{"compound": "IrTe2 (iridium ditelluride)", "space_group": "Pa-3, No. 205", "method": "DFT (r2SCAN)", "intraband plasma frequency [eV]": 3.63, "RMS Fermi velocity [×10⁵ m/s]": 3.87, "resistivity–mean free path product (ρλ) [×10⁻¹⁶ Ω m²]": 15.3, "experiment": "IrTe2 (P-3m1): plasma energy 4.84 eV (roughly, in the basal plane, at 300 K, by optical reflectance, on a single crystal)"}
{"compound": "FrRbTe2", "space_group": "Pnma, No. 62", "method": "r²SCAN+rVV10", "NN Te–Te separation [Å]": 2.79, "shortest Rb–Te bond length [Å]": 3.70, "shortest Fr–Te bond length [Å]": 3.90}
{"compound": "BaSb2S4", "space_group": "Cc, No. 9", "method": "r²SCAN+rVV10", "density of states effective mass for electrons [m0]": 2.0, "N_C (300 K) [per cm³]": 7.3e+19, "energy distance from the lowest conduction band to the next [eV]": 0.20, "hole effective mass [m0]": 1.6, "valence-band density-of-states effective mass [m0]": 3.0, "effective density of states at the valence band edge at 300 K [per cm³]": 1.3e+20}
{"compound": "LiRh4In3", "space_group": "I4/mmm, No. 139", "method": "DFT (r2SCAN)", "bulk resistivity times mean free path along the axis where the product is largest [×10⁻¹⁶ Ω m²]": 13.7}
{"compound": "CsTlHfCl6", "space_group": "P-31c, No. 163", "method": "r²SCAN+rVV10", "mean atoms-in-molecules (AIM) charge on Cs [e]": 0.89, "mean atoms-in-molecules (AIM) charge on Tl [e]": 0.79, "mean atoms-in-molecules (AIM) charge on Hf [e]": 2.51, "mean atoms-in-molecules (AIM) charge on Cl [e]": -0.70}
{"compound": "BaMnH2Cl8", "space_group": "C2/m, No. 12", "method": "r²SCAN+U+rVV10", "shortest H–Cl bond length [Å]": 1.39, "shortest Mn–Cl bond length [Å]": 2.28, "shortest Ba–Cl bond length [Å]": 3.05}
{"compound": "Mn4CoIrSi2", "space_group": "P-4m2, No. 115", "method": "DFT (r2SCAN)", "real part ε_1 of the complex permittivity for 633 nm light": 10, "imaginary part of the dielectric function at 633 nm": 20}
{"compound": "KCaAsCl6", "space_group": "P312, No. 149", "method": "r²SCAN+rVV10 shifted to the HSE06 gap", "static refractive index n(0)": 1.86, "high-frequency relative permittivity": 3.46, "refractive index n (λ = 589 nm)": 1.92, "Δn (long-wavelength limit)": 0.022, "birefringence Δn at 589 nm": 0.026, "Abbe no.": 19}